Benchmark for RbC2N7O6 (P-1)

### Volume
| source | value | notes |
|---|---|---|
| r2SCAN | 13.62 Å³/atom | calculated |
| measured | 13.24 Å³/atom | 100 K, diffraction |